Sn2GeSiO8 (space group No. 35), -1.2% biaxial strain in the (010) plane | rigid-ion Morse (force field) | volume 10.2 Å³ per atom
HfMoSi (space group F-43m) | PBE | density of states within about 0.2 eV of the Fermi level 0.794 states/eV per atom | mean Fermi velocity 2.429 10⁵ m/s | Drude plasma energy (mean over directions) 2.692 eV | resistivity times mean free path, ρλ (mean over directions) 21.61 10⁻¹⁶ Ω m²
ScInGa2O6 (space group No. 8), +2% biaxial strain in the (001) plane | PBEsol (remark: doubtful) | hole mass (harmonic mean over directions) 2.519 m_e
Ag2ClBr (space group No. 166), -1.5% biaxial strain in the (0001) plane | PET-OMat-S (machine-learned potential) | volume 23.2 Å³ per atom
BeZn3Se4 (space group No. 160) | PBEsol | hole mass (harmonic mean over directions) 0.277 m_e
TaPO5 (space group No. 15) | PBEsol | volume 12.9 Å³ per atom [observed: TaPO5 (P21/c): volume = 14.08 Å³/atom (diffraction)]
InGaAl2O6 (space group No. 8), +1% biaxial strain in the (001) plane, other dimensions held | LDA | mean distance to the nearest neighbour 1.872 Å | shortest distance from O to its first shell of neighbours 1.748 Å | longest distance from O to its first shell of neighbours 2.080 Å
In3GaS4 (space group No. 121) | PBEsol | lowest optical phonon at the zone centre (negative if imaginary) -47.58 cm⁻¹
GeSi5 (space group No. 12), +3.6% biaxial strain in the (100) plane | Tersoff (force field) | volume 21.4 Å³ per atom
MgGaB2C2 (space group No. 25) | PET-OMat-S (machine-learned potential) | lowest optical phonon at the zone centre (negative if imaginary) 40.56 cm⁻¹
Mo2STe3 (space group No. 44), +1% biaxial strain in the (010) plane, other dimensions held | optB88-vdW | energy relative to the unstrained cell 2.620 meV/atom | mean in-plane stress, positive in tension 1.617 GPa
Ru2PdNiSi8 (space group No. 10) | PET-OMat-S (machine-learned potential) | volume 15.0 Å³ per atom
Ba2HfPbO6 (space group No. 87) | r²SCAN (remark: doubtful) | hole mass (harmonic mean over directions) 2.593 m_e
Rb3Na2Br5 (space group No. 139), +4.5% biaxial strain in the (001) plane | HSE06 | calculated smallest direct gap 4.821 eV
YCd3 (space group Fm-3m) | rev-vdW-DF2 | bulk modulus 60 GPa
Mg3ZnO4 (space group Cmmm), -2.4% uniaxial strain along [010], other dimensions held | PET-OMat-S (machine-learned potential) | lowest optical phonon at the zone centre (negative if imaginary) 147.4 cm⁻¹